## tetragonal LaBi₂O₄I (space group P4/mmm, #123)
r2SCAN shifted to the HSE06 gap results
refractive index at long wavelengths: 2.43
electronic permittivity: 5.90
refractive index at 589 nm: 2.60
birefringence at long wavelengths: 0.158
birefringence at 589 nm: 0.226
onset of direct absorption at 1 per μm: 2.45 eV

## triclinic Li₄B₉S₉ (space group P-1, #2)
r2SCAN shifted to the HSE06 gap results
refractive index at long wavelengths: 2.03
electronic permittivity: 4.13
refractive index at 589 nm: 2.10
birefringence at long wavelengths: 0.081
birefringence at 589 nm: 0.094
Abbe number: 22

## trigonal InGaTeSe (space group P3m1, #156)
r2SCAN+rVV10 shifted to the HSE06 gap results
refractive index at long wavelengths: 3.13
electronic permittivity: 9.77
refractive index at 589 nm: 3.40
birefringence at long wavelengths: 0.338
birefringence at 589 nm: 0.336
onset of direct absorption at 1 per μm: 0.56 eV

## tetragonal MgIn₂Te₄ (space group I-42m, #121)
r2SCAN+rVV10 shifted to the HSE06 gap results
refractive index at long wavelengths: 2.78
electronic permittivity: 7.72
refractive index at 589 nm: 3.22
birefringence at long wavelengths: 0.039
birefringence at 589 nm: 0.150
onset of direct absorption at 1 per μm: 1.59 eV

## monoclinic CeNdBr₅ (space group P2₁/m, #11)
r2SCAN+rVV10 shifted to the HSE06 gap results
refractive index at long wavelengths: 2.40
electronic permittivity: 5.75
refractive index at 589 nm: 2.28
birefringence at long wavelengths: 0.634
birefringence at 589 nm: 0.282
onset of direct absorption at 1 per μm: 1.17 eV

## triclinic PuI₄ (space group P-1, #2)
r2SCAN+rVV10 shifted to the HSE06 gap results
refractive index at long wavelengths: 3.29
electronic permittivity: 10.8
refractive index at 589 nm: 2.01
birefringence at long wavelengths: 0.583
birefringence at 589 nm: 0.284
onset of direct absorption at 1 per μm: 0.49 eV

## AlVO4-type AlPO₄ (space group P-1, #2)
r2SCAN shifted to the HSE06 gap results
refractive index at long wavelengths: 1.63
electronic permittivity: 2.64
refractive index at 589 nm: 1.64
birefringence at long wavelengths: 0.025
birefringence at 589 nm: 0.026
Abbe number: 95
lab value: AlPO4 (P3221): electronic permittivity 2.32 (in the basal plane, optical value quoted from Weber's handbook); AlPO4 (berlinite, P3121): refractive index 1.524 (at 589 nm)

## cubic Rb₂CaPuO₆ (space group Fm-3m, #225)
r2SCAN shifted to the HSE06 gap results
refractive index at long wavelengths: 2.05
electronic permittivity: 4.22
refractive index at 589 nm: 2.17
onset of direct absorption at 1 per μm: 3.48 eV
calculated onset above band gap: 1.05 eV
onset of direct absorption at 10 per μm: 3.52 eV

## orthorhombic SrCuSbS₃ (space group Pbam, #55)
r2SCAN shifted to the HSE06 gap results
refractive index at long wavelengths: 2.57
electronic permittivity: 6.59
refractive index at 589 nm: 2.85
birefringence at long wavelengths: 0.017
birefringence at 589 nm: 0.028
onset of direct absorption at 1 per μm: 2.30 eV

## cubic Hg₃Te₂Br₂ (space group I2₁3, #199)
r2SCAN+rVV10 shifted to the HSE06 gap results
refractive index at long wavelengths: 2.63
electronic permittivity: 6.90
refractive index at 589 nm: 2.89
onset of direct absorption at 1 per μm: 2.82 eV
calculated onset above band gap: 0.27 eV
onset of direct absorption at 10 per μm: 3.15 eV

## orthorhombic DyPN₂ (space group Pmmn, #59)
r2SCAN shifted to the HSE06 gap results
refractive index at long wavelengths: 2.35
electronic permittivity: 5.50
refractive index at 589 nm: 2.50
birefringence at long wavelengths: 0.369
birefringence at 589 nm: 0.450
onset of direct absorption at 1 per μm: 3.00 eV

## LiIrAg2H6 (space group P-3m1)
r2SCAN shifted to the HSE06 gap results
refractive index at long wavelengths: 2.06
electronic permittivity: 4.23
refractive index at 589 nm: 2.13
birefringence at long wavelengths: 0.246
birefringence at 589 nm: 0.288
onset of direct absorption at 1 per μm: 3.98 eV

## K2MoO3S (space group C2/m)
r2SCAN shifted to the HSE06 gap results
refractive index at long wavelengths: 1.91
electronic permittivity: 3.64
refractive index at 589 nm: 1.97
birefringence at long wavelengths: 0.178
birefringence at 589 nm: 0.233
Abbe number: 19

## monoclinic C₇H₅Br₂O₂Re (space group P2₁/m, #11)
r2SCAN+rVV10 shifted to the HSE06 gap results
refractive index at long wavelengths: 1.97
electronic permittivity: 3.90
refractive index at 589 nm: 2.05
birefringence at long wavelengths: 0.094
birefringence at 589 nm: 0.110
Abbe number: 15

## triclinic RbBiCl₁₄ (space group P1, #1)
r2SCAN+rVV10 shifted to the HSE06 gap results
refractive index at long wavelengths: 1.93
electronic permittivity: 3.72
refractive index at 589 nm: 2.01
birefringence at long wavelengths: 0.319
birefringence at 589 nm: 0.388
Abbe number: 15

## anti-B-sesquioxide-type Mg3N2 (space group C2/m)
r2SCAN shifted to the HSE06 gap results
refractive index at long wavelengths: 2.19
electronic permittivity: 4.80
refractive index at 589 nm: 2.31
birefringence at long wavelengths: 0.119
birefringence at 589 nm: 0.141
onset of direct absorption at 1 per μm: 2.72 eV
lab value: Mg3N2 (Ia-3): refractive index 2.3 (film, at 886 nm, spectroscopic ellipsometry)

## monoclinic RbCoZrS₃ (space group P2₁/m, #11)
r2SCAN shifted to the HSE06 gap results
refractive index at long wavelengths: 2.69
electronic permittivity: 7.24
refractive index at 589 nm: 2.84
birefringence at long wavelengths: 0.718
birefringence at 589 nm: 0.665
onset of direct absorption at 1 per μm: 1.17 eV

## TiSbO3Cl (space group C2/m)
r2SCAN+rVV10 shifted to the HSE06 gap results
refractive index at long wavelengths: 2.35
electronic permittivity: 5.51
refractive index at 589 nm: 2.49
birefringence at long wavelengths: 0.281
birefringence at 589 nm: 0.343
Abbe number: 11

## cubic CsSnCl₃ (space group Pm-3m, #221)
r2SCAN+rVV10 shifted to the HSE06 gap results
refractive index at long wavelengths: 2.25
electronic permittivity: 5.06
refractive index at 589 nm: 2.40
onset of direct absorption at 1 per μm: 1.17 eV
calculated onset above band gap: 0.03 eV
onset of direct absorption at 10 per μm: 2.27 eV

## monoclinic Rb₆AuBr₂Cl₃ (space group C2/m, #12)
r2SCAN+rVV10 shifted to the HSE06 gap results
refractive index at long wavelengths: 1.68
electronic permittivity: 2.83
refractive index at 589 nm: 1.73
birefringence at long wavelengths: 0.008
birefringence at 589 nm: 0.015
Abbe number: 20

## orthorhombic LiAlB₁₄ (space group Imma, #74)
r2SCAN shifted to the HSE06 gap results
refractive index at long wavelengths: 2.84
electronic permittivity: 8.06
refractive index at 589 nm: 2.99
birefringence at long wavelengths: 0.028
birefringence at 589 nm: 0.054
onset of direct absorption at 1 per μm: 2.97 eV

## rhombohedral RbNa₂InF₆ (space group R3, #146)
r2SCAN shifted to the HSE06 gap results
refractive index at long wavelengths: 1.40
electronic permittivity: 1.95
refractive index at 589 nm: 1.40
birefringence at long wavelengths: 0.003
birefringence at 589 nm: 0.004
Abbe number: 85

## C9H10Br3NO (space group P-1)
r2SCAN+rVV10 shifted to the HSE06 gap results
refractive index at long wavelengths: 1.78
electronic permittivity: 3.16
refractive index at 589 nm: 1.81
birefringence at long wavelengths: 0.182
birefringence at 589 nm: 0.199
Abbe number: 39

## K2GeTe4 (space group P21/c)
r2SCAN+rVV10 shifted to the HSE06 gap results
refractive index at long wavelengths: 2.66
electronic permittivity: 7.07
refractive index at 589 nm: 3.34
birefringence at long wavelengths: 0.264
birefringence at 589 nm: 0.511
onset of direct absorption at 1 per μm: 1.89 eV